1. Ga2SeTe2 (space group Cc), (010) biaxial strain, ε = -1.5%: sX-LDA calculated Eg 1.58 eV; vs observed: unstrained Ga2SeTe2 (defect zincblende with ordered vacancy planes, F-43m): band gap = 1.22 eV (optical transmission and reflectance)
2. CrRu2Pb (space group R-3m), on the lattice of CrRu2Sn: LDA net spin moment 0.00 μB/atom
3. In2SnI4 (space group C2/m): PBEsol lattice parameter a 16.71 Å, cell length b 4.490 Å, lattice parameter c 9.110 Å, ρ 4.754 g cm⁻³, average nearest-neighbour interatomic distance 3.187 Å, angle between the a and c axes of the conventional cell 119.0 degrees
4. ordered KBa0.5Sr0.5Sb (space group P-4m2): PBEsol enthalpy of formation -0.74 eV/atom
5. ordered K2PtSe0.5S1.5 (space group C2): r2SCAN (remark: doubtful) harmonic average of the effective mass of holes over crystal directions 1.582 mₑ
6. 3R-MoS2, -1% [1-100] uniaxial strain: LDA+SOC mean atomic volume 16.8 Å3/atom; vs observed: unstrained MoS2 (R3m): volume = 17.68 Å³/atom (diffraction)
7. SrMgGaAl2 (space group Imm2): HISS DOS within ~0.2 eV of EF 0.215 states/eV per atom
8. Sb2ZrO5 (space group Cmc21): r2SCAN (remark: without LO-TO splitting) highest phonon wavenumber at q = 0 (without LO–TO splitting) 821 cm-1
9. vulcanite CuTe: optB88-vdW average Fermi velocity 6.298 10⁵ m/s
10. SnPbGe3Si3 (space group Pm): HISS electron effective mass m* 0.10 mₑ
11. VS2 (space group P63/mmc): revTPSS net spin moment 0.24 μB/atom
12. B2Sc3N5 (space group R3m): r2SCAN enthalpy of formation -0.93 eV/atom
13. ZrMo2O8 (space group C2/m), +3.38% shear strain between [100] and [010]: DD-r2SCANH calculated minimum direct band gap 5.484 eV
14. Li6S2Se (space group I4/mmm): mTASK (remark: doubtful) electron effective mass m* 0.39 mₑ
15. LuAgSSe (space group R-3m): PBEsol static dielectric constant ε0 21.7
16. Hf3SnO8 (space group I-42m), (001) biaxial strain, ε = +1.2%: r2SCAN (remark: without LO-TO splitting) highest phonon wavenumber at q = 0 (without LO–TO splitting) 709 cm-1